Simulation summary

## As3 Ga4 Sb1 in Amm2
PBEsol+D3(BJ) results
calculated band gap: 0.00 eV
experiment: GaAs0.75Sb0.25 (alloy, F-43m): band gap 1.08 eV (film, 300 K, photoemission)

## Al1 As4 In4 P1 in Cm, -1% biaxial strain in the (010) plane
DFT-PBEsol results
calculated band gap: 0.24 eV

## zinc-blende SiGe, +3.6% biaxial strain in the (110) plane
HSEsol results
calculated band gap: 0.79 eV
experiment: Si0.5Ge0.5 (alloy, amorphous): optical gap 1.43 eV (film, hydrogenated a-Si,Ge:H, about 50 at.% Ge, magnetron sputtered, Tauc plot)

## Se (selenium) in P3_121, +2.4% biaxial strain in the (0001) plane, other dimensions held
PBE+D3(BJ)+SOC results
calculated band gap: 0.46 eV
experiment: unstrained Se (hexagonal selenium, P3121): band gap 1.8 eV (quoted experimental value)

## Pb2ZrTiO6 (PZT 50/50) in Pmm2
PBE0 results
calculated band gap: 4.31 eV

## Al3 In3 P2 Sb4 in P3m1
DFT (LDA) results
calculated band gap: 0.00 eV

## C5 Si4 Sn1 in R3m, -0.5% biaxial strain in the (0001) plane
PBE+D3 results
calculated band gap: 1.03 eV

## In4SbAs3 in P3m1, -0.8% biaxial strain in the (0001) plane
PBEsol0 results
calculated band gap: 0.74 eV

## wurtzite gallium arsenide, -1.5% uniaxial strain along [11-20]
HSE06@PBE results
calculated band gap: 1.34 eV
experiment: unstrained GaAs (F-43m): band gap 1.42 eV (300 K)

## Ba2 Mn1 O6 Sc2 in I4/mmm
DFT-PBEsol results
calculated band gap: 0.00 eV

## Ge2 O6 Pb1 Sr1 in P4/mmm, on the lattice of BaSrGe2O6
DFT-PBE results
calculated band gap: 0.00 eV

## Ge1 O8 Si2 Sn1 in Imm2, at 10 GPa
TPSS results
calculated band gap: 3.12 eV

## Ga2CO in P3m1
SCAN results
calculated band gap: 0.00 eV

## KLaTi2O6 in P4/mmm, +1.2% shear strain between [100] and [001]
PBE0 results
calculated band gap: 4.08 eV

## Mg1 Pb1 Se1 Te1 in P3m1, at 1.5 GPa
hybrid DFT (HSE06) results
calculated band gap: 1.34 eV

## B2 MgY
DFT (r2SCAN) results
calculated band gap: 0.00 eV